Computed values

When orthorhombic SrZrO3 [Pnma] is calculated with diffusion Monte Carlo on cohesion (with LDA's fixed nodes, against r2SCAN), the diffusion Monte Carlo correction to the cohesive energy is 0.07 eV/atom.
When AgAuBr2 [P-42m] is calculated with r2SCAN+rVV10, the calculated band gap E_g is 1.41 eV.
We ran r²SCAN on Sr2VN3 [C2/c] and found that its r2SCAN-calculated ε_inf is 6.11.
We ran r²SCAN on monoclinic Pa2Mo3Si4 [P21/c] and found that its mass per unit volume is 9.38 g/cm³, its energy relative to the most stable decomposition products is -89 meV per atom, its cohesive energy E_c is 5.91 eV/atom and its DOS at the Fermi level is 0.75 per eV per atom.
We ran r2SCAN+rVV10 on RhSCl [P2/m] and found that its cell volume per atom is 18.6 Å³/atom.
We ran r2SCAN+rVV10 on tetragonal K4TlI5 [I4/m] and found that its cell volume per atom is 42.8 Å³/atom.
When SbAsTe3 [P31] is calculated with r2SCAN+rVV10, the net magnetization is 0.00 μB/atom.
When hexagonal Na3Sr9P7 [P-6] is calculated with r²SCAN, the cell volume per atom is 27.7 Å³/atom.
We ran r2SCAN+rVV10 on cubic RbTl2ScF6 [Fm-3m] and found that its cell volume per atom is 19.2 Å³/atom.
When Tl2GaF5 [P21/m] is calculated with PBE, the heat of formation is -2.24 eV/atom.
We ran r²SCAN on orthorhombic CsTiF4 [Imma] (species: Cs) and found that its energy to give off solid Cs is 2.37 eV per Cs atom and its mass fraction released as Cs in the first step is 17.3 %.
When cubic Na3Bi is calculated with r2SCAN+rVV10, the shear modulus G is 12 GPa and the tensile modulus is 31 GPa.
When tetragonal Mn9Pd10Pb [P4/mmm] (pair: Mn Pb) is calculated with a learned potential, in random cells that it relaxed and DFT didn't, the chemical ordering energy predicted by a machine learning interatomic potential is 5 meV per atom.
We ran r2SCAN+rVV10 on trigonal PaO2Cl [P-3m1] and found that its mass per unit volume is 7.00 g/cm³, its energy relative to the most stable decomposition products is 41 meV per atom and its cohesive energy E_c is 6.84 eV/atom.
When hexagonal TaCo3B2 [P6/mmm] is calculated with r²SCAN, the heat of formation is -0.33 eV/atom.
When orthorhombic Cs2VF6 [Cmcm] is calculated with r2SCAN+U, the calculated lowest direct bandgap is 1.46 eV.
When hexagonal YAuAl [P-62m] (nonmagnetic calculation) is calculated with r²SCAN, the shear modulus G is 47 GPa and the tensile modulus is 123 GPa.
We ran r2SCAN+rVV10 on orthorhombic SrIn2Se4 [Cccm] and found that its mass per unit volume is 5.18 g/cm³, its energy relative to the most stable decomposition products is 9 meV per atom and its cohesive energy E_c is 3.78 eV/atom.
When NaCoAs [P4/nmm] is calculated with PBE, the maximum atomic magnetic moment μ_max is 0.51 Bohr magnetons, the μ_0M_s is 0.12 T, the magnitude of the spin polarisation of the Fermi-level density of states is 51 % and the energy change from FM to the most stable non-FM ordering is 5 meV per magnetic atom.
When cubic TiFeCo2 [Pm-3m] is calculated with r²SCAN, the net magnetization is 1.43 μB/atom.
We ran PBE on orthorhombic BeMnF4 [Cmcm] and found that its mass per unit volume is 3.06 g/cm³, its energy relative to the most stable decomposition products is 27 meV per atom and its cohesive energy E_c is 4.81 eV/atom.
We ran r2SCAN+rVV10 on rhombohedral TiGeO3 [R-3] and found that its net magnetization is 0.00 μB/atom.
We ran PBE0 on tetragonal K2ZnF4 [I4/mmm] and found that its calculated band gap E_g is 7.49 eV.
When tetragonal Ta4WReTe2 [P4mm] is calculated with r2SCAN+rVV10, the mass per unit volume is 14.26 g/cm³, the energy relative to the most stable decomposition products is 169 meV per atom, the cohesive energy E_c is 7.03 eV/atom and the DOS at the Fermi level is 0.71 per eV per atom.
We ran HSE06 on NaLaHg2F8 [I422] and found that its calculated band gap E_g is 4.46 eV.
When orthorhombic Pb2SnF6 [Imm2] is calculated with PBE, the calculated lowest direct bandgap is 3.62 eV.
We ran r²SCAN on cubic Ti6ZnGe [Pm-3] (remark: the magnetic order is undecided) and found that its maximum atomic magnetic moment μ_max is 0.17 Bohr magnetons, its μ_0M_s is 0.00 T, its magnitude of the spin polarisation of the Fermi-level density of states is 0.0 % and its energy change from FM to the most stable non-FM ordering is -2 meV per magnetic atom.
When orthorhombic PCl9 [Imm2] is calculated with r2SCAN+D4, the cell volume per atom is 27.7 Å³/atom.
When trigonal Mn5Be7 [P-3m1] is calculated with r²SCAN, the mass per unit volume is 4.72 g/cm³, the energy relative to the most stable decomposition products is 75 meV per atom, the cohesive energy E_c is 3.70 eV/atom and the DOS at the Fermi level is 0.35 per eV per atom.
When tetragonal K2O [I4/m] is calculated with HSE06, the net magnetization is 0.00 μB/atom.
In experiments on LiMnO2 (Pmmn), the formation enthalpy is -839.4 kJ/mol (powder, 300 K). We ran PBE on orthorhombic LiMnO2 [Pmmn] and found that its heat of formation is -1.86 eV/atom.
When CsKSn2I6 [Cm] is calculated with r2SCAN+rVV10, the cell volume per atom is 45.0 Å³/atom.